First-principles data

When substitutional lithium on the cobalt site (LiCo) in Mn2CoAl (space group F-43m) (on 1 of 8 sublattice sites) is calculated with r2SCAN, the cell length a is 5.960 Å, the average distance from the dopant site to its 8 nearest neighbors is 2.645 Å and the change in cell volume per atom is 2.644 %.
When TiCu2Ga (space group Fm-3m) is calculated with r2SCAN, the cell length a is 5.963 Å.
When substitutional nickel on the palladium site (NiPd) in BaCa3Pd (space group I4mm) (on 1 of 5 sublattice sites) is calculated with r2SCAN, the cell length a is 5.786 Å, the c-axis length is 11.83 Å, the average distance from the dopant site to its 6 nearest neighbors is 2.847 Å and the change in cell volume per atom is -0.732 %.
We ran r2SCAN on substitutional hafnium on the lanthanum site (HfLa) (14-fold site) in La6RhTe2 (space group P31m) (on 1 of 18 sublattice sites) and found that its cell length a is 8.796 Å, its c-axis length is 4.090 Å, its average distance from the dopant site to its 2 nearest neighbors is 2.609 Å and its change in cell volume per atom is -1.353 %.
We ran r2SCAN on Rb2RhF6 (space group P-3m1) and found that its cell length a is 5.914 Å and its c-axis length is 4.780 Å. In experiments on it, a = 5.9, c = 4.8 Å (trigonal).
When In3AsS3 (space group Cm) is calculated with HSE06, the cell length a is 13.82 Å, the b is 4.084 Å, the c-axis length is 7.166 Å, the crystallographic density Dx is 4.300 g/cc, the mean nearest-neighbor separation is 2.470 Å and the lattice angle β of the conventional cell is 100.1 degrees.
When Ta substituting for Hf in Hf3Zn3N (space group Fd-3m) (1 in 12) is calculated with r2SCAN, the cell length a is 11.92 Å, the average distance from the dopant site to its 2 nearest neighbors is 2.179 Å and the change in cell volume per atom is -0.647 %.
When substitutional cobalt on the rhodium site (CoRh) in LaRhIn2 (space group Cmcm) (on 1 of 8 sublattice sites) is calculated with r2SCAN, the cell length a is 4.587 Å, the b is 10.11 Å, the c-axis length is 7.959 Å, the average distance from the dopant site to its 7 nearest neighbors is 2.742 Å and the change in cell volume per atom is -0.613 %.
We ran HSE06 on substitutional iodine on the bromine site (IBr) (4-fold site) in cesium tribromide (space group Pnma) (on 1 of 24 sublattice sites) and found that its cell length a is 10.41 Å, its b is 6.824 Å, its c-axis length is 9.663 Å, its average distance from the dopant site to its 2 nearest neighbors is 2.704 Å and its change in cell volume per atom is 0.567 %.
We ran r2SCAN on substitutional bismuth on the tellurium site (BiTe) (site 1 of 5) in MgCd2ZnTe4 (space group C2) (on 1 of 16 sublattice sites) and found that its cell length a is 14.27 Å, its b is 6.451 Å, its c-axis length is 12.90 Å, its average distance from the dopant site to its 4 nearest neighbors is 2.811 Å and its change in cell volume per atom is 0.438 %.
We ran r2SCAN on Ti5Ru6Sb (space group Immm) and found that its cell length a is 4.359 Å, its b is 6.169 Å and its c-axis length is 13.11 Å.
We ran r2SCAN on AuSn4Sb5 (space group Fmmm) and found that its cell length a is 6.053 Å, its b is 6.072 Å, its c-axis length is 30.16 Å, its crystallographic density Dx is 7.675 g/cc, its mean nearest-neighbor separation is 2.941 Å and its average distance between Au and its 6 nearest neighbours is 2.944 Å.
When substitutional carbon on the nitrogen site (CN) (next to 4 Nb, 1 Ti and 1 Zr) in Zr2TiNbN4 (space group P4mm) (on 1 of 16 sublattice sites) is calculated with r2SCAN, the cell length a is 3.168 Å, the c-axis length is 8.943 Å, the average distance from the dopant site to its 6 nearest neighbors is 2.170 Å and the change in cell volume per atom is 0.405 %.
When substitutional scandium on the indium site (ScIn) in rock salt indium monoselenide (doped with 3.7% scandium) is calculated with r2SCAN, the cell length a is 5.870 Å, the average distance from the dopant site to its 6 nearest neighbors is 2.742 Å and the change in cell volume per atom is 0.358 %.
We ran r2SCAN on Ga7AlAs7Sb (space group R3m) and found that its cell length a is 4.051 Å and its c-axis length is 79.38 Å.
We ran r2SCAN+D3(BJ) on substitutional indium on the vanadium site (In_V) in 1T-vanadium disulfide (on 1 of 9 sublattice sites) and found that its cell length a is 3.337 Å, its c-axis length is 5.607 Å, its average distance from the dopant site to its 6 nearest neighbors is 2.541 Å and its change in cell volume per atom is 3.950 %.
We ran r2SCAN on substitutional gold on the molybdenum site (AuMo) in beta-molybdenum monoboride (space group Cmcm) (doped with 25% gold) and found that its cell length a is 3.424 Å, its b is 8.274 Å, its c-axis length is 3.047 Å, its average distance from the dopant site to its 7 nearest neighbors is 2.484 Å and its change in cell volume per atom is 4.672 %.
We ran r2SCAN on substitutional chlorine on the tellurium site (ClTe) (site 2 of 2) in ordered ZnS0.2Te0.8 (space group Cm) (on 1 of 12 sublattice sites) and found that its cell length a is 7.266 Å, its b is 21.20 Å, its c-axis length is 4.242 Å, its average distance from the dopant site to its 4 nearest neighbors is 2.719 Å and its change in cell volume per atom is 0.274 %.
We ran r2SCAN on substitutional cobalt on the ruthenium site (CoRu) in MgRuAs (space group P4/nmm) (on 1 of 8 sublattice sites) and found that its cell length a is 4.105 Å, its c-axis length is 5.961 Å, its average distance from the dopant site to its 12 nearest neighbors is 2.689 Å and its change in cell volume per atom is -1.382 %.
When substitutional hafnium on the titanium site (HfTi) in TiTa4 (space group R-3m) (on 1 of 7 sublattice sites) is calculated with r2SCAN, the cell length a is 4.681 Å, the c-axis length is 14.22 Å, the average distance from the dopant site to its 8 nearest neighbors is 2.918 Å and the change in cell volume per atom is 0.777 %.
We ran r2SCAN+D3(BJ) on Cd substituting for In (site 1 of 5) in In5Ga3Te2Se6 (space group P1) (1 in 10) and found that its cell length a is 4.028 Å, its b is 8.611 Å, its c-axis length is 13.89 Å, its average distance from the dopant site to its 4 nearest neighbors is 2.678 Å and its change in cell volume per atom is -0.900 %.
We ran PBEsol on Ta4N3 (space group Fmmm) (remark: doubtful: the k-mesh, or the interpolation on it, may be too coarse) and found that its cell length a is 6.153 Å and its b is 6.174 Å.
We ran r2SCAN on Zr substituting for W in WPt2 (space group Immm) (1 in 9) and found that its cell length a is 2.792 Å, its b is 3.951 Å, its c-axis length is 8.355 Å, its average distance from the dopant site to its 12 nearest neighbors is 2.818 Å and its change in cell volume per atom is 1.269 %.
We ran r2SCAN on YFeSi (space group P4/nmm) and found that its cell length a is 4.039 Å and its c-axis length is 6.460 Å. In experiments on it, c = 6.8 Å (powder).
We ran PBEsol on substitutional niobium on the vanadium site (Nb_V) in VFe4Au (space group F-43m) (on 1 of 4 sublattice sites) (remark: doubtful) and found that its cell length a is 6.642 Å, its average distance from the dopant site to its 16 nearest neighbors is 2.800 Å and its change in cell volume per atom is 0.979 %.
When substitutional manganese on the molybdenum site (Mn_Mo) in ordered V3W0.5Mo0.5 (space group Amm2) (on 1 of 4 sublattice sites) is calculated with r2SCAN, the cell length a is 4.317 Å, the b is 6.040 Å, the c-axis length is 8.391 Å, the average distance from the dopant site to its 8 nearest neighbors is 2.555 Å and the change in cell volume per atom is -1.204 %.
We ran r2SCAN on ScNi2B (space group P3_212) and found that its cell length a is 4.848 Å and its c-axis length is 7.096 Å.
When W substituting for Mo in scheelite-type CaMoO4 (space group I41/a) (1 in 8) is calculated with r2SCAN, the cell length a is 5.229 Å, the c-axis length is 11.38 Å, the average distance from the dopant site to its 4 nearest neighbors is 1.788 Å and the change in cell volume per atom is 0.048 %.
When a (110) film of RuNi2Cu2Al5 (about 8 Å thick (on the ordered crystal's own axes)) is calculated with PBEsol, the cell length a is 4.176 Å, the b is 14.35 Å, the mean nearest-neighbor separation is 2.475 Å and the thickness excluding van der Waals radii is 6.426 Å.
We ran r2SCAN on substitutional germanium on the niobium site (GeNb) in A15 Nb3Ir (on 1 of 24 sublattice sites) and found that its cell length a is 5.139 Å, its average distance from the dopant site to its 14 nearest neighbors is 2.983 Å and its change in cell volume per atom is -0.669 %.
We ran r2SCAN on InGa3P2As2 (space group R3m) and found that its cell length a is 4.003 Å and its c-axis length is 78.98 Å.
When Sc4Ir3Ag (space group P4/mmm) is calculated with r2SCAN, the cell length a is 3.178 Å and the c-axis length is 13.86 Å.